DFT results

With PET-OMat-S (machine-learned potential), we obtain for α-quartz SiO2 (P3121) (+1.5% biaxial strain in the (0001) plane) an atomic volume of 13.6 Å^3/atom. As measured, unstrained SiO2 (P3121) has a volume of 12.56 Å³/atom (diffraction).
Calculations on MgFeCr4O8 (#44) with PBE+U yield an atomic volume of 11.0 Å^3/atom.
With PET-OMAD-S (machine-learned potential), we obtain for InFeNP (#25) (under biaxial strain of -3% in the (001) plane) an atomic volume of 15.2 Å^3/atom.
With PET-MAD-S 1.6 (machine-learned potential), we obtain for ZrTa2Nb3N6 (Cm) (+1.5% uniaxial strain along [001]) an atomic volume of 11.0 Å^3/atom.